HSE06+BSE run on GeSiO₄ (Cmmm, orthorhombic) finished: refractive index n at 589 nm with electron-hole interaction = 1.929
HSE06+BSE run on alpha-quartz GeO2 (P3121), +1.6% uniaxial strain along [1-100] finished: refractive index n at 589 nm with electron-hole interaction = 1.841; vs experiment: unstrained GeO2 (quartz, P3121): refractive index 1.735
HSE06+BSE run on LaBiAl₂O₆ (R3, rhombohedral), ε_biax = +3% in the (0001) plane finished: refractive index n at 589 nm with electron-hole interaction = 2.383
HSE06+BSE run on Ge3SiO8 (P2/m) finished: refractive index n at 589 nm with electron-hole interaction = 1.955
HSE06+BSE run on wolframite-type GaTaO₄, under uniaxial strain of +0.5% in the [100] direction finished: refractive index n at 589 nm with electron-hole interaction = 2.264
HSE06+BSE run on InGaB₂N₄ (Amm2, orthorhombic), under uniaxial strain of +3.6% in the [010] direction finished: refractive index n at 589 nm with electron-hole interaction = 2.529
HSE06+BSE run on zinc blende MgTe, ε_biax = -2% in the (111) plane finished: refractive index n at 589 nm with electron-hole interaction = 2.731
HSE06+BSE run on LiNbO3-type ZnGeO₃ (R3c, rhombohedral) finished: refractive index n at 589 nm with electron-hole interaction = 2.078
HSE06+BSE run on w-AlN, under uniaxial strain of +1% in the [0001] direction finished: refractive index n at 589 nm with electron-hole interaction = 2.212; vs experiment: unstrained AlN (P63mc): refractive index 2.15 (infrared)
HSE06+BSE run on PbBiO₂F (P2₁/m, monoclinic), under uniaxial strain of +0.75% in the [001] direction finished: refractive index n at 589 nm with electron-hole interaction = 2.420
G0W0+BSE run on AlBN2 (Pc), +1.5% uniaxial strain along [001] finished: refractive index n at 589 nm with electron-hole interaction = 2.231
HSE06+BSE run on LaScGeO₅ (C2/c, monoclinic) finished: refractive index n at 589 nm with electron-hole interaction = 2.028
HSE06+BSE run on GaAl₂N₃ (Imm2, orthorhombic) finished: refractive index n at 589 nm with electron-hole interaction = 2.301; vs experiment: GaAl2N3 (alloy, P63mc): refractive index 2.211 (film, along c, prism coupling at 632.8 nm)
HSE06+BSE run on CaHOBr (P6₃mc, hexagonal) finished: refractive index n at 589 nm with electron-hole interaction = 1.955
HSE06+BSE run on La₂O₂S (Pnnm, orthorhombic) finished: refractive index n at 589 nm with electron-hole interaction = 2.471; vs experiment: La2O2S (P-3m1): refractive index 2.21
HSE06+BSE run on K₂LaYO₄ (P2/m, monoclinic), applied [010]–[001] shear of +1.12% finished: refractive index n at 589 nm with electron-hole interaction = 1.993
HSE06+BSE run on MgZn2S3 (Cmc21) finished: refractive index n at 589 nm with electron-hole interaction = 2.420
HSE06+BSE run on MgLu₂GeO₆ (R3, rhombohedral), ε_biax = -2.4% in the (0001) plane finished: refractive index n at 589 nm with electron-hole interaction = 2.033
HSE06+BSE run on CaMg₅Se₆ (C2/m, monoclinic) finished: refractive index n at 589 nm with electron-hole interaction = 2.685
G0W0+BSE run on B3 BeS, ε_biax = -2% in the (110) plane finished: refractive index n at 589 nm with electron-hole interaction = 2.472
HSE06+BSE run on Mg₂Zn₂SnGeO₈ (C2/m, monoclinic) finished: refractive index n at 589 nm with electron-hole interaction = 1.939
HSE06+BSE run on AlB₂N₃ (Cm, monoclinic) finished: refractive index n at 589 nm with electron-hole interaction = 2.327
HSE06+BSE run on CdMg₄S₄Se (I4̄m2, tetragonal) finished: refractive index n at 589 nm with electron-hole interaction = 2.304
HSE06+BSE run on Ca₂SrBr₆ (P6̄2m, hexagonal) finished: refractive index n at 589 nm with electron-hole interaction = 2.157